LiCoF4 in Cmmm
functional: HSE06
remark: not the ground state
largest local spin magnetic moment μ_spin: 3.303 Bohr magnetons
measured: LiCoF4 (P21/c): ordered moment 3.62 μB (for Co, at 2 K, by neutron diffraction, on a powder)

RuY2LiO6 in P2_1/c, at the lattice parameters of LiLa2RuO6
functional: HSE06
largest local spin magnetic moment μ_spin: 2.199 Bohr magnetons

IrCr2PO8 in Cmmm
functional: HSE06
remark: doubtful
largest local spin magnetic moment μ_spin: 2.759 Bohr magnetons

Cs2MnF4 in I4/mmm
functional: PBEsol+SOC
remark: not the ground state
largest local spin magnetic moment μ_spin: 4.539 Bohr magnetons
magnitude of the largest atomic orbital magnetic moment: 0.001 Bohr magnetons